First-principles data

At the DFT (PBE) level, the (001) surface of KRh2P2 in I4/mmm (another cut) shows a specific surface energy of 0.50 J m-2. According to r2SCAN+rVV10, boehmite (AlHO2) in Cmc2_1 has a depth of the hole polaron level of 2.92 eV and a stabilisation energy of the self-trapped hole relative to the delocalised hole of 0.71 eV. According to r2SCAN+rVV10, a (10-1)-oriented SSeZr surface in C2/m has an ionization energy of 6.10 eV. According to TASK, F3MgNa in Cmcm has a calculated difference between the minimum direct gap and the fundamental gap with the TASK functional of 0.00 eV. At the HSE06 hybrid DFT level, LiO9P3Pb in P-1 shows a calculated direct gap Eg^dir of 6.39 eV and a mass density of 4.08 g/cm^3. According to r2SCAN meta-GGA, the (111) surface of Mo3Sb7 in Im-3m has a WF of 4.50 eV. At the r2SCAN meta-GGA level, a (111)-oriented G-phase Al12Mn surface shows a specific surface energy of 1.17 J m-2. According to HSE06+D3, ThZnAsN in R-3m has a formation energy from the elements of -1.25 eV atom⁻¹. According to r2SCAN meta-GGA, the (112) surface of MgNiGa2 in Cmcm (no spin) has a specific surface energy of 1.15 J m-2. According to r2SCAN meta-GGA, CuNiO3 in R-3 has a maximum local magnetic moment of 0.77 μB, a magnetization of 0.26 T and an absolute DOS spin polarization at EF of 100 %. At the DFT (PBE) level, BPt in P-3m1 shows a cell volume per atom of 11.8 Å^3/atom. When BPt (P63/mmc) is measured, the volume is 9.91 Å³/atom (diffraction). According to r2SCAN+rVV10, ArN2ThTl2 in R-3m has a cell volume per atom of 24.9 Å^3/atom.